Simulation summary

We ran r2SCAN+rVV10 on NaCaRuCl6 in No. 163 and found that its nearest neighbours (Ru–Cl) is 2.38 Å, its nearest neighbours (Ca–Cl) is 2.71 Å and its nearest neighbours (Na–Cl) is 2.79 Å. We ran r2SCAN+rVV10 on CrGeTe3 in No. 148 and found that its Curie temperature is 127 K, its mean field temperature is 224 K, its Curie Weiss temperature is 224 K, its magnon bandwidth is 80 meV, its spin wave stiffness is 102 meV Å² and its exchange stiffness is 0.86 pJ/m. Measurements on it find a Curie temperature of 68 K (bulk, approximate) and a spin stiffness of 38 meV Å² (give or take 7, a mean over directions, at low temperatures, from magnetisation by Bloch's law, on single crystals).